According to r2SCAN meta-GGA, Ga3Al2As3Sb2 in Imm2 has a calculated largest spacing between adjacent energy levels near the Fermi level of 0.733 eV and a calculated gap between the highest occupied and lowest unoccupied levels of 0.733 eV.

According to r2SCAN meta-GGA, the (100) surface of BiVO4 in C2 (12.6 Å film) has an E_vac − E_CBM of 4.81 eV.

At the PET-OMat-S (machine-learned potential) level, the (0001) surface of Co3Sn4 in R-3m (8.8 Å film) shows a specific surface energy of 0.63 J/m^2.

At the WC level, Zr2PtSi2 in Immm shows an electronic density of states near the Fermi level (within about 0.4 eV) of 0.554 states/eV per atom.

At the r2SCAN meta-GGA level, Ni3Sb in No. 139 shows a formation enthalpy of -0.11 eV per atom. As measured, Ni3Sb (δ, Pmmn) has a formation enthalpy of -75.3 kJ/mol.

According to r2SCAN meta-GGA, Hg8Cd2Se3S5Te2 in No. 5 has a formation enthalpy of -0.32 eV per atom.

According to r2SCAN meta-GGA, Br substituting for Te in ScTeS in Cmcm (1 in 12) has an electronic density of states near the Fermi level (within about 0.4 eV) of 0.289 states/eV per atom.

According to r2SCAN+rVV10, germanium diiodide (GeI2) in No. 164 has an average volume per atom of 35.7 Å³/atom. Experimentally, GeI2 (P-6m2) has a volume of 32.94 Å³/atom (diffraction).

At the rev-vdW-DF2 level, the (010) surface of Mo3Hf2Si4 in No. 14 (6.7 Å thick) (remark: doubtful: it includes the strain energy of another functional's geometry) shows a specific surface energy of 2.56 J/m^2.

According to DFT-LDA, a Zn atom occupying a Nb lattice site in ζ-niobium(V) oxide (on 1 of 8 sublattice sites) has a cell spin magnetic moment of 3 Bohr magnetons and a largest on-site spin moment of 0.705 Bohr magnetons.

At the DFT-LDA level, SnZr3 in No. 221 shows an electronic density of states near the Fermi level (within about 0.4 eV) of 1.248 states/eV per atom.

According to HSE06 hybrid DFT, the (010) surface of Al2InN3 in No. 9 (14.6 Å thick) has an E_vac − E_CBM of 3.21 eV.